DFT results

hcp Co (P6₃/mmc), at 6 GPa by r2SCAN → volume 10.3 Å³ per atom [observed: Co (P63/mmc) at ambient pressure: volume 11.08 Å³/atom (diffraction)]
InB₅N₆ (P3m1) by MACE-MPA-0 (machine-learned potential) → volume 7.4 Å³ per atom
Ba₃VMnO₈ (R3m) by SevenNet-0 (machine-learned potential) → volume 16.5 Å³ per atom
Zr3Ge3N8 (R3) by HSE06@PBE → calculated minimum direct band gap 3.477 eV
Zr₂SnGeO₈ (Cmm2) by PBEsol → heat of formation -2.57 eV/atom
Hf₂TaNiSi₄ (Pm) by r2SCAN+rVV10 → volume 15.3 Å³ per atom
Y₂Sc₃N₅ (C2/m), -0.75% biaxial strain in the (001) plane by LDA → calculated energy band gap 0.00 eV
Cu₃Rh (R3̄m) by MACE-MPA-0 (machine-learned potential) (remark: without LO-TO splitting) → highest optical phonon frequency at Γ 234 1/cm